{"formula": "InAlPAs", "sg": "Pmm2", "xc": "r2SCAN", "unit-cell edge length a [Å]": 4.071, "lattice constant b [Å]": 4.098, "unit-cell parameter c [Å]": 5.792, "crystallographic density D_x [g cm⁻³]": 4.257, "mean NN distance [Å]": 2.455, "smallest first-neighbour distance of indium [Å]": 2.553}
{"formula": "In₄S₂Te₃Se", "sg": "P1", "case": "(010) in-plane biaxial strain of -2%", "xc": "HSE06", "unit-cell edge length a [Å]": 7.117, "lattice constant b [Å]": 7.469, "unit-cell parameter c [Å]": 7.321, "crystallographic density D_x [g cm⁻³]": 5.049, "mean NN distance [Å]": 2.549, "smallest first-neighbour distance of tellurium [Å]": 2.791}
{"formula": "n = 3 Ruddlesden–Popper Sr₄Ti₃O₁₀", "xc": "r2SCAN", "unit-cell edge length a [Å]": 3.905, "unit-cell parameter c [Å]": 28.14, "crystallographic density D_x [g cm⁻³]": 5.062, "mean NN distance [Å]": 2.107, "smallest first-neighbour distance of titanium [Å]": 1.946, "longest center-to-vertex distance in the Ti coordination polyhedron [Å]": 1.989, "experiment": "a = 3.9, c = 28.1 Å (Ruddlesden-Popper)"}
{"formula": "MgSiO₃", "sg": "R32", "case": "at 2 GPa", "xc": "r2SCAN", "unit-cell edge length a [Å]": 4.822, "unit-cell parameter c [Å]": 12.74, "crystallographic density D_x [g cm⁻³]": 3.897, "mean NN distance [Å]": 1.832, "smallest first-neighbour distance of magnesium [Å]": 1.929, "longest center-to-vertex distance in the Mg coordination polyhedron [Å]": 2.153, "experiment": "MgSiO3 (enstatite, Pbca) at ambient pressure: density = 3.194 g/cm³ (298 K, X-ray diffraction)"}
{"formula": "CsH₂N", "sg": "Cm", "case": "(100) in-plane biaxial strain of +1%", "xc": "r2SCAN", "unit-cell edge length a [Å]": 7.288, "lattice constant b [Å]": 5.059, "unit-cell parameter c [Å]": 4.284, "crystallographic density D_x [g cm⁻³]": 3.265, "mean NN distance [Å]": 1.513, "smallest first-neighbour distance of cesium [Å]": 2.977, "experiment": "unstrained CsH2N (P4/nmm): density = 3.7 g/cm³"}
{"formula": "Pb3SnSeTe3", "sg": "P4/mmm", "case": "+3% biaxial strain in the (001) plane", "xc": "r2SCAN", "unit-cell edge length a [Å]": 4.669, "unit-cell parameter c [Å]": 12.79, "crystallographic density D_x [g cm⁻³]": 7.156, "mean NN distance [Å]": 3.168, "smallest first-neighbour distance of tellurium [Å]": 3.177, "longest center-to-vertex distance in the Te coordination polyhedron [Å]": 3.304}
{"formula": "Rb₂AcBiS₄", "sg": "P2/m", "case": "at 4 GPa", "xc": "r2SCAN", "unit-cell edge length a [Å]": 7.269, "lattice constant b [Å]": 4.210, "unit-cell parameter c [Å]": 7.829, "crystallographic density D_x [g cm⁻³]": 5.359, "mean NN distance [Å]": 2.951, "smallest first-neighbour distance of rubidium [Å]": 3.198}
{"formula": "RaCd₂Sb₂", "sg": "P3̄m1", "case": "at 6 GPa", "xc": "HSE06", "unit-cell edge length a [Å]": 4.671, "unit-cell parameter c [Å]": 7.987, "crystallographic density D_x [g cm⁻³]": 7.639, "mean NN distance [Å]": 2.947, "smallest first-neighbour distance of antimony [Å]": 2.826, "longest center-to-vertex distance in the Sb coordination polyhedron [Å]": 2.907}
{"formula": "NbPd₂", "sg": "Immm", "case": "(100) in-plane biaxial strain of -2%", "xc": "r2SCAN", "unit-cell edge length a [Å]": 2.897, "lattice constant b [Å]": 3.850, "unit-cell parameter c [Å]": 8.246, "crystallographic density D_x [g cm⁻³]": 11.04, "mean NN distance [Å]": 2.748, "smallest first-neighbour distance of niobium [Å]": 2.749}
{"formula": "CsH₂I", "sg": "Pmmn", "case": "(001) in-plane biaxial strain of +0.8%", "xc": "r2SCAN", "unit-cell edge length a [Å]": 5.544, "lattice constant b [Å]": 5.738, "unit-cell parameter c [Å]": 8.047, "crystallographic density D_x [g cm⁻³]": 3.397, "mean NN distance [Å]": 1.978, "smallest first-neighbour distance of cesium [Å]": 3.296}
{"formula": "HfAg₂", "sg": "P4/nmm", "case": "at 7.5 GPa", "xc": "r2SCAN", "unit-cell edge length a [Å]": 3.101, "unit-cell parameter c [Å]": 11.13, "crystallographic density D_x [g cm⁻³]": 12.23, "mean NN distance [Å]": 2.839, "smallest first-neighbour distance of silver [Å]": 2.789, "longest center-to-vertex distance in the Ag coordination polyhedron [Å]": 3.451}
{"formula": "Zn₅S₂Se₃", "sg": "Imm2", "case": "uniaxial strain ∥ [010]: +2.4%", "xc": "r2SCAN", "unit-cell edge length a [Å]": 3.930, "lattice constant b [Å]": 20.11, "unit-cell parameter c [Å]": 5.470, "crystallographic density D_x [g cm⁻³]": 4.824, "mean NN distance [Å]": 2.379, "smallest first-neighbour distance of sulfur [Å]": 2.348}
{"formula": "Pt₂AuZn₃", "sg": "P4/mmm", "xc": "r2SCAN", "unit-cell edge length a [Å]": 2.854, "unit-cell parameter c [Å]": 10.81, "crystallographic density D_x [g cm⁻³]": 14.77, "mean NN distance [Å]": 2.675, "smallest first-neighbour distance of gold [Å]": 2.806, "longest center-to-vertex distance in the Au coordination polyhedron [Å]": 2.854}
{"formula": "MgAg₂SiSSe₃", "sg": "Cm", "xc": "HSE06", "unit-cell edge length a [Å]": 8.013, "lattice constant b [Å]": 8.118, "unit-cell parameter c [Å]": 7.202, "crystallographic density D_x [g cm⁻³]": 4.563, "mean NN distance [Å]": 2.342, "β (conventional cell) [deg]": 123.4}
{"formula": "M'-type GdTaO₄", "case": "(001) in-plane biaxial strain of +2%", "xc": "PBEsol", "unit-cell edge length a [Å]": 5.252, "lattice constant b [Å]": 5.583, "unit-cell parameter c [Å]": 5.258, "crystallographic density D_x [g cm⁻³]": 8.730, "mean NN distance [Å]": 1.987, "smallest first-neighbour distance of gadolinium [Å]": 2.294, "experiment": "GdTaO4 (P2/c): a = 5.17 Å (on the paper's own axes)"}
{"formula": "ScInAl₂N₄", "sg": "C2/m", "case": "(001) in-plane biaxial strain of -1%", "xc": "r2SCAN", "unit-cell edge length a [Å]": 10.11, "lattice constant b [Å]": 3.033, "unit-cell parameter c [Å]": 5.291, "crystallographic density D_x [g cm⁻³]": 5.594, "mean NN distance [Å]": 2.104, "smallest first-neighbour distance of aluminum [Å]": 2.051}